Compound, Space group, System, Method, Remark, Result, measured
orthorhombic strontium tetraborate, Pmn2₁, "nitrogen atom occupying an oxygen lattice site (site 3 of 4), substituted fraction x = 1/28", DFT (r2SCAN), doubtful: the cell isn't fully relaxed, computed largest eigenvalue gap in the neighborhood of the Fermi level 5.439 eV; computed electronic gap between occupied and empty levels 1.823 eV, undoped SrB4O7 (orthorhombic Pmn21): optical gap 10.33 eV (optical absorption edge)
hexagonal SrAuAs (112̄0), P6₃/mmc, 6.7 Å thin film, hybrid DFT (HSE06), -, electron affinity (EA) 3.88 eV, -
orthorhombic AgMnTiS₄, Imma, "neutral titanium-on-manganese antisite defect, 28 atoms per supercell", PBEsol+DMFT, -, maximum dynamically screened moment of a d shell in the paramagnetic state 3.893 μB; largest instantaneous d-shell magnetic moment 4.022 μB, -
tetragonal Ni₂ZrGe₂, I4/mmm, "silicon atom occupying a germanium lattice site, substituted fraction x = 1/10", HSE12s, -, electronic DOS in a window of about ±0.4 eV centered on the Fermi energy 0.379 states/eV per atom, -
monoclinic RhCo₄Pt₃, C2/m, -, DFT (r2SCAN), -, computed E_g 0.00 eV, -
L12 Fe₃Ni, -, -, WC, -, magnetization M 1.45 μB/atom, -
CrIr, Pmma, "(100) surface, 12.5 Å film", hybrid DFT (HSE06), doubtful: it includes the strain energy of another functional's geometry, surface energy per unit area 2.60 J m-2, -
cubic RbKNaSb (110), F4̄3m, 8.6 Å thin film, PET-OMat-S (machine-learned potential), -, surface energy per unit area 0.21 J m-2, -
TaRu3Al2, P4/mmm, "(110) surface, 8.7 Å film", r2SCAN+SOC, -, surface energy per unit area 2.63 J m-2, -
tetragonal Y₄IrAg₃ (110), P4/mmm, 12.4 Å thin film, MVS, doubtful, electronic DOS in a window of about ±0.2 eV centered on the Fermi energy 0.711 states/eV per atom, -
Pb8SSe6Te, Cmmm, "Cl substituting for Se (site 2 of 2), 1 in 12", rev-vdW-DF2, doubtful: it includes the strain energy of another functional's geometry, substitution energy -0.42 eV, -
Bi2Se3O10, C2/c, "Cd substituting for Bi, 1 in 4", mTASK, -, M_tot per cell 1 μB; highest spin magnetic moment among all atomic sites 0.266 μB, -
tetragonal ordered Ba₀.₂₅Sr₀.₅Ca₀.₂₅O, P4/mmm, -, DFT (r2SCAN), -, cell volume per atom 17.7 A^3/atom, -
rhombohedral In₃Ga₂AlN₆, R3, "lead atom occupying a gallium lattice site (site 1 of 2), substituted fraction x = 1/4", DFT (r2SCAN), -, cell length a 5.899 Å; lattice parameter c 16.54 Å; average distance from the dopant site to its 4 nearest neighbors 2.345 Å; ΔV/V (per-atom volumes) 4.376 %, -
orthorhombic VNbO₄ (010), Cmm2, 10.0 Å thin film, DFT-PBEsol, -, electronic DOS in a window of about ±0.2 eV centered on the Fermi energy 0.450 states/eV per atom; spin polarisation near the Fermi level 90.02 %; highest spin magnetic moment among all atomic sites 1.383 μB, -
orthorhombic Sc₃NiC₄ (100), Immm, 8.5 Å thin film, WC, -, electronic DOS in a window of about ±0.2 eV centered on the Fermi energy 0.505 states/eV per atom, -
Ni5Sb2, P-1, -, rev-vdW-DF2, -, electronic DOS in a window of about ±0.4 eV centered on the Fermi energy 0.757 states/eV per atom, -
Sn4Se5, I4/m, -, PBEsol+D3(BJ), -, electronic DOS in a window of about ±0.4 eV centered on the Fermi energy 0.471 states/eV per atom, -
monoclinic La₂YScO₆, Pm, "barium atom occupying a lanthanum lattice site (site 2 of 2), substituted fraction x = 1/8", hybrid DFT (HSE06), -, computed largest eigenvalue gap in the neighborhood of the Fermi level 4.809 eV; computed electronic gap between occupied and empty levels 0.000 eV; M_tot per cell 1 μB; highest spin magnetic moment among all atomic sites 0.207 μB, -
Cs2PdH4, P42/mnm, -, PBEsol+SOC, -, computed largest eigenvalue gap in the neighborhood of the Fermi level 2.922 eV; computed electronic gap between occupied and empty levels 2.922 eV, -
tetragonal Na₂TlNbO₄ (100), I4̄2m, 5.9 Å thin film, DFT (r2SCAN), -, computed minimum direct band gap 3.268 eV, -
rhombohedral LaCr₄Se₈, R3̄m, "manganese atom occupying a chromium lattice site (site 2 of 2), substituted fraction x = 1/8", PET-OMat-S (machine-learned potential), -, substitution energy -0.02 eV, -
monoclinic La₄IrPdTe₂, P2/m, "neutral missing iridium atom, 32 atoms per supercell", hybrid DFT (HSE06), -, electronic DOS in a window of about ±0.4 eV centered on the Fermi energy 0.564 states/eV per atom, -
monoclinic Ca₂AlBiO₆ (010), P2₁/c, 11.1 Å thin film, r2SCAN+D3(BJ)-ATM, -, computed minimum direct band gap 0.926 eV, -
monoclinic VCrRh₁₀, Cm, -, SevenNet-0 (machine-learned potential), -, cell volume per atom 14.0 A^3/atom, -
MnCo5, P4/mmm, -, DFT-PBEsol, doubtful, electronic DOS in a window of about ±0.2 eV centered on the Fermi energy 1.420 states/eV per atom; spin polarisation near the Fermi level -31.09 %; highest spin magnetic moment among all atomic sites 1.642 μB, -
monoclinic CsNaZnS₂, C2/c, -, DFT (r2SCAN), -, hole conductivity effective mass (directional harmonic mean) 0.909 m0, -
monoclinic GaAl₂In₂BP₆, Cm, -, DFT-PBEsol, -, computed E_g 0.60 eV, -
rhombohedral Sc₈As₃Te₄S, R3̄m, "neutral arsenic-on-scandium antisite defect (next to 2 As, 1 S and 3 Te), pure-element reservoirs, 32-atom supercell", DFT (r2SCAN), -, ΔE_f 3.34 eV, -
trigonal ordered Hf₀.₈Zr₀.₂S₁.₆Te₀.₄, P3m1, "neutral zirconium-on-hafnium antisite defect (site 4 of 4), pure-element reservoirs, 45-atom supercell", r2SCAN+D3(BJ), -, ΔE_f -0.11 eV, -
tetragonal TaPt₄Zn₃, P4/mmm, "neutral platinum-on-zinc antisite defect (site 2 of 2), pure-element reservoirs, 32-atom supercell", hybrid DFT (HSE06), doubtful: it includes the strain energy of another functional's geometry, ΔE_f 1.17 eV, -
monoclinic SrFeO₂Cl (010), C2/m, 7.8 Å thin film, HSE12s, not the ground state; doubtful: it includes the strain energy of another functional's geometry, surface energy per unit area 0.59 J m-2, -